SCAN+rVV10 predicts that Ba2TiSnO6 (space group P4/mmm) (P4/mmm order with 33% unlike pairs) has a calculated E_gap of 2.3 eV. LDA (VWN) predicts that intermetallic Mo4IrRhCu2 (space group P4/mmm) has a density of states within about 0.2 eV of the Fermi energy of 1.143 states/eV per atom. DFT (r2SCAN) gives LiPd2VO4 (space group P4/nmm) a maximum spin magnetic moment on a single atom of 1.850 μ_B. DFT (PBEsol) predicts that Au2In (space group Pnma) (on the lattice of Pd2In) has a density of states within about 0.4 eV of the Fermi energy of 0.254 states/eV per atom. AM05 gives aluminum hafnium niobium oxide (AlHf2NbO8) (space group I-4m2) (biaxially strained by -0.8% in the (001) plane) an energy difference ΔE with respect to the unstrained lattice of 2.079 meV atom⁻¹ and an average in-plane normal stress (+ tensile, − compressive) of -3.011 GPa. HISS gives uranium bismuth oxide (UBi2O6) (space group P-3m1) (biaxially strained by +2% in the (0001) plane) a calculated E_gap of 3.3 eV. rVV10 predicts that C14H24Si2 (space group C2/m) has an average volume per atom of 10 Å³/atom. As measured, it has a volume of 10.27 Å³/atom (173 K, diffraction). rev-vdW-DF2 predicts that TaW3Se8 (space group P-6m2) (-1.6% biaxial strain in the (0001) plane) has a density of states within about 0.4 eV of the Fermi energy of 0.255 states/eV per atom, an energy difference ΔE with respect to the unstrained lattice of 7.517 meV atom⁻¹ and an average in-plane normal stress (+ tensile, − compressive) of -3.608 GPa. PET-OMat-S (machine-learned potential) gives manganese monogermanide (space group Pm-3m) (fixed MnSi cell) a longitudinal sound velocity v_l (polycrystalline) of 6.441 km s⁻¹, a polycrystalline shear wave velocity of 3.020 km s⁻¹ and a Debye temperature from elastic constants of 454.5 K. DFT-LDA predicts that vanadium zirconium platinum sulfide (VZrPt2S8) (space group P3m1) (at p = 1.5 GPa) has a magnetic moment per atom of 0.1 μB per atom. r2SCAN+D3(BJ) gives GeH3Cl (space group Cmc21) (at 3 GPa) an electron band mass of 0.49 m_e. hybrid DFT (HSE06) gives hafnium scandium gallium nitride (Hf6ScGaN) (space group P3m1) an average volume per atom of 20 Å³/atom. hybrid DFT (HSE06) gives ordered Cd0.125Hg0.375Mg0.5S0.25Se0.75 (space group Cm) (-2% strain applied along the [010] axis) an average volume per atom of 27 Å³/atom. HSE12s+SOC predicts that hafnium germanide (Hf2Ge) (space group I4/mcm) (+1.5% strain applied along the [001] axis) (remark: doubtful) has a density of states within about 0.2 eV of the Fermi energy of 0.368 states/eV per atom. hybrid DFT (HSE06) predicts that intermetallic Ni3AgCu2In2 (space group R3m) has a density of states within about 0.2 eV of the Fermi energy of 0.385 states/eV per atom. hybrid DFT (HSE06) predicts that ordered MnPt5As0.5P0.5 (space group I4/mmm) (without spin polarization) has a density of states within about 0.4 eV of the Fermi energy of 0.309 states/eV per atom and an energy relative to the FM-initialized state of 4323 meV per Mn atom. DFT (r2SCAN) gives Be5 Cd3 S4 Se4 (space group P3m1) (at p = 16 GPa) a reciprocal of the direction-averaged inverse hole effective mass of 0.411 m_e. DFT (r2SCAN) gives intermetallic Sc4AuAg2Al (space group R-3m) an average volume per atom of 20 Å³/atom. DFT (PBEsol) predicts that ordered Cs0.5Na0.5Br (space group P4/nmm) has an average volume per atom of 38 Å³/atom. r2SCAN+SOC gives Sn2SiC (space group R3m) a ΔH_f of 0.5 eV/atom. DFT (r2SCAN) predicts that Cu2Co2In3Sn (space group Pmm2) has a ΔH_f of 0.1 eV/atom. DFT (PBEsol) gives magnesium silver indium telluride (MgAgInTe3) (space group Cm) (fixed MgAgGaTe3 cell) a calculated E_gap of 0.5 eV. DFT (r2SCAN) predicts that zirconium platinum silicide (Zr3Pt2Si4) (space group C2/m) has an average volume per atom of 17 Å³/atom. DFT (PBEsol) gives Hf3Zr3NiSb2 (space group P-62m) an average volume per atom of 20 Å³/atom. DFT-LDA gives intermetallic Hf2CrMn (space group Fm-3m) (-2% strain applied along the [111] axis) an average volume per atom of 15 Å³/atom. DFT (r2SCAN) predicts that Ga2NSb (space group P3m1) (at 15 GPa) (remark: without LO-TO splitting) has a highest optical phonon frequency at Γ of 638 cm⁻¹. SevenNet-l3i5 (machine-learned potential) predicts that calcium aluminum niobium oxide (Ca2AlNbO6) (space group Fm-3m) has a minimum optical phonon frequency ω_min at the Γ point (imaginary modes negative) of -189.4 cm⁻¹. hybrid DFT (HSE06) gives B1 C3 Ta3 (space group Imm2) an average volume per atom of 10 Å³/atom. DFT (PBEsol) gives intermetallic TiCu2 (space group Cmcm) a density of states within about 0.2 eV of the Fermi energy of 0.873 states/eV per atom, a spin polarisation in the vicinity of the Fermi level of 13.46 % and a maximum spin magnetic moment on a single atom of 0.550 μ_B. SCAN+rVV10 gives AgCuCl6 (space group R-3) (at 4.5 GPa) a calculated E_gap of 0.0 eV. DFT (PBEsol) predicts that Ir1 Li1 O6 Si2 (space group R3) has an electron band mass of 0.67 m_e. PET-OMat-S (machine-learned potential) gives intermetallic PdCo6 (space group C2/m) a bulk modulus B_0 of 170 GPa.